Computed values

Task: estimate the r2SCAN result for a (10-10) film of PdAuSn2 (about 15 Å thick, with Bi for the outermost Sn).
Answer: work function 4.26 eV

Task: estimate the PBEsol result for the (100) surface plane of RbMnTe₂ (rubidium manganese telluride) (I-4m2) (film thickness 4.3 Å).
Answer: work function 4.50 eV

Task: estimate the PBEsol result for the (0001) surface plane of intermetallic TaMo₄ (R-3m) (film thickness 9.1 Å).
Answer: work function 4.07 eV

Task: estimate the PBE result for the (10-11) surface of NiAl4 (R-3m) (7.3 Å film).
Answer: work function 4.26 eV

Q: What does r2SCAN give for As substituting for Se (site 3 of 4) in a sheet of Ta3CrSe8 (1 in 24)?
A: The work function is 4.88 eV.

Task: estimate the revPBE result for the (001) surface of B20 RuGe (P213) (7.2 Å film).
Answer: work function 4.38 eV

Q: What does PW91 give for the (10-10) surface plane of ordered W₀.₅Mo₀.₅Si (P-3m1) (film thickness 10.7 Å)?
A: The work function is 4.73 eV.

Task: estimate the LDA result for the (010) surface of α-ZrSi (Pnma) (3.8 Å film).
Answer: work function 4.11 eV

Q: What does r2SCAN give for the (100) surface plane of TaW₂Si₆ (tantalum tungsten silicide) (C2/m) (film thickness 15.8 Å)?
A: The work function is 4.38 eV.

Q: What does PBEsol give for the (10-10) surface plane of 1T-PdTe₂ (film thickness 14.0 Å)?
A: The work function is 4.81 eV.

Task: estimate the LDA result for a 2D sheet of NbMoS₄ (niobium molybdenum sulfide) (C2/m) (number of layers: 1).
Answer: work function 6.24 eV

Task: estimate the PBE result for the (010) surface plane of Y₂Sc₂AlPN₄ (Imm2) (film thickness 6.8 Å).
Answer: work function 3.05 eV

Task: estimate the PBEsol result for the (100) surface of Hf4N3 (I4/mmm) (4.5 Å film).
Answer: work function 2.70 eV

Task: estimate the rev-vdW-DF2 result for a 2D sheet of Fe₂AsCl (P4mm) (number of layers: 2) (remark: doubtful).
Answer: work function 4.94 eV

Task: estimate the PBE result for a (100) slab of AlSb (aluminum antimonide) (approximately 14 Å thick, with Bi on the outermost Sb sites).
Answer: work function 4.01 eV

Task: estimate the PBEsol result for a (100) slab of SnGeSiN₄ (~14 Å thick, indexed on the ordered crystal's axes, outermost Sn replaced by Hf).
Answer: work function 4.31 eV

Task: estimate the PBEsol+SOC result for the (11-20) surface plane of SrAlGe (strontium aluminum germanide) (P-6m2) (film thickness 10.7 Å).
Answer: work function 3.66 eV

Task: estimate the r2SCAN result for the (001) surface of rock-salt GeC (Fm-3m) (6.5 Å film) (remark: doubtful).
Answer: work function 4.72 eV

Q: What does PBE give for the (010) surface plane of ordered W₀.₇₅Mo₀.₂₅ (Cmmm) (film thickness 4.4 Å)?
A: The work function is 4.66 eV.

Task: estimate the vdW-DF-C09 result for a Cd-on-In substitution in a sheet of ordered In₀.₅Ga₀.₅Se₀.₅Te₀.₅ (dopant: Cd, 25%) (remark: doubtful).
Answer: work function 4.96 eV

Q: What does r2SCAN+rVV10 give for the (110) surface plane of Ta₃Mo₃N₄ (tantalum molybdenum nitride) (P4mm) (film thickness 4.3 Å)?
A: The work function is 3.55 eV.

Task: estimate the optB88-vdW result for the (101) surface plane of intermetallic Zr₂Ir (I4/mcm) (film thickness 6.4 Å).
Answer: work function 3.50 eV

Task: estimate the r2SCAN result for the (10-10) surface plane of MnNbC₂ (manganese niobium carbide) (P6₃/mmc) (film thickness 7.3 Å) (remark: doubtful).
Answer: work function 4.52 eV

Q: What does PBEsol give for a (111) slab of Pt (approximately 12 Å thick, with Al on the outermost Pt sites)?
A: The work function is 4.70 eV.

Task: estimate the PBE result for the (001) surface plane of intermetallic AgAl₃ (C2/m) (film thickness 9.9 Å).
Answer: work function 4.11 eV

Q: What does r2SCAN give for the (10-10) surface plane of hexagonal PtSn (film thickness 3.6 Å)?
A: The work function is 4.51 eV.

Task: estimate the PBE result for a 2D sheet of PdTiMoS₆ (palladium titanium molybdenum sulfide) (Cm) (number of layers: 2) (remark: doubtful).
Answer: work function 5.65 eV

Measurements on Ti (hcp, P63/mmc) find a work function of 4.33 eV.
Task: estimate the PBE result for the (10-10) surface plane of ω-Ti (film thickness 9.0 Å).
Answer: work function 3.28 eV

Q: What does PBEsol give for a (10-11) film of ThCu2 (about 10 Å thick, with Au for the outermost Cu)?
A: The work function is 3.70 eV.

Task: estimate the MS2 result for the (110) surface plane of Si₃Ge₂C₃ (Fmm2) (film thickness 11.9 Å).
Answer: work function 4.86 eV

Task: estimate the PBE result for a neutral Se monovacancy in a sheet of TiSSe (36 atoms/cell) (remark: doubtful).
Answer: work function 5.48 eV

As measured, Co (hcp, P63/mmc) has a work function of 5.1 eV ((0001) face, 300 K, photoemission).
Q: What does PBE give for the (0001) surface plane of dhcp Co (film thickness 6.1 Å)?
A: The work function is 4.96 eV.